First-principles data

PBE0@PBE run on Ca₂BiTaO₆ (Fm-3m) finished: calculated bandgap = 3.62 eV
DFT (r2SCAN) run on Lu₆Se₅ (C2/m), +0.8% biaxial strain in the (001) plane finished: calculated bandgap = 0.00 eV
r²SCAN+D3(BJ) run on C₆H₄ClP₃ (P-1) finished: calculated bandgap = 1.14 eV
MS-PBEl run on Ga4Al4AsPSb6 (Cm), at 6 GPa finished: calculated bandgap = 0.00 eV
SOGGA11-X run on elpasolite Cs₂NaYbCl₆, -2.4% biaxial strain in the (001) plane (remark: 4f levels left out) finished: calculated bandgap = 8.52 eV; vs experimental value: Cs2NaYbCl6 (Fm-3m): optical gap = 4.12 eV (nanostructure, UV-vis absorption)
HSE06+D3(BJ) run on C8H5IN2O6 (P-1) finished: calculated bandgap = 3.21 eV
hybrid DFT (HSE06) run on Zr5Se8Te2 (P3m1), -3% biaxial strain in the (0001) plane finished: calculated bandgap = 0.00 eV
GW (G₀W₀@PBEsol) run on Sr₂Ti₃O₈ (C2/m) finished: calculated bandgap = 4.92 eV
DFT-PBEsol run on Pd₂CoNiSb₈ (P-1), +1.5% biaxial strain in the (001) plane finished: calculated bandgap = 0.00 eV
SCAN0 run on Mg₄CdBeS₆ (P2/m) finished: calculated bandgap = 3.83 eV
GW (G₀W₀@HSE06) run on wurtzite zinc(II) selenide, -0.75% uniaxial strain along [1-100] finished: calculated bandgap = 2.86 eV; vs experimental value: unstrained ZnSe (wurtzite, P63mc): band gap = 2.8 eV (300 K, direct)
DD-RSH-CAM run on Al₂TeSe₄ (C2/m) finished: calculated bandgap = 2.28 eV
evGW0@r²SCAN run on CdAuF₅ (P-1), -2.25% biaxial strain in the (001) plane, other dimensions held finished: calculated bandgap = 6.53 eV
WC run on NbAg₄ (R-3m) finished: calculated bandgap = 0.00 eV
DFT (r2SCAN) run on HfV3CN2 (Imm2) finished: calculated bandgap = 0.00 eV
hybrid DFT (HSE06) run on LaY₅IrSe₂ (Amm2) finished: calculated bandgap = 0.00 eV
TM run on VCrP (P-62m) finished: calculated bandgap = 0.00 eV
DD-RSH-CAM run on Ba₂SrI₆ (P-62m) finished: calculated bandgap = 4.46 eV
hybrid DFT (HSE06) run on Mg2Hf7O16 (R-3) finished: calculated bandgap = 5.22 eV
r²SCAN-L run on AgIn5 (I4/mcm) finished: calculated bandgap = 0.00 eV
hybrid DFT (HSE06) run on antiferrodistortive strontium titanium oxide, +1.5% biaxial strain in the (110) plane finished: calculated bandgap = 3.28 eV; vs experimental value: SrTiO3 (perovskite, I4/mcm): band gap = 3.25 eV (single crystal, 8 K, time-gated photoluminescence)
HISS run on Ca2NiN2 (C2/m), +0.5% uniaxial strain along [010] (remark: doubtful) finished: calculated bandgap = 0.89 eV
PBEsol+DMFT run on Dy2IrRu3Si4 (C222) (remark: 4f levels left out) finished: calculated bandgap = 0.00 eV
DFT-PBEsol run on CrV₂WN₄ (P-6m2), -3% uniaxial strain along [0001] finished: calculated bandgap = 0.00 eV
HSE06+D3(BJ) run on Bi₄Sb₂Se₉ (Cm) finished: calculated bandgap = 0.64 eV
hybrid DFT (HSE06) run on RbCdCl₂Br (P4/mmm), -1% uniaxial strain along [001] finished: calculated bandgap = 2.60 eV
hybrid DFT (HSE06) run on Ag3PO4 (P-43m) finished: calculated bandgap = 1.42 eV
hybrid DFT (HSE06) run on Mo₂Co₃Si (P6₃/mmc), on the lattice of Mn2Co3Si finished: calculated bandgap = 0.00 eV
DD-RSH-CAM run on CO₂ (carbon dioxide) (Pnma) finished: calculated bandgap = 12.35 eV
DFT (r2SCAN) run on Zn₂Si₂P₃As (C2) finished: calculated bandgap = 1.49 eV
DFT-PBEsol run on YbAsO₄ (ytterbium orthoarsenate) (I4₁/amd) (remark: 4f levels left out) finished: calculated bandgap = 3.68 eV
LAK run on argyrodite-type Li₆PSe₅Cl finished: calculated bandgap = 1.68 eV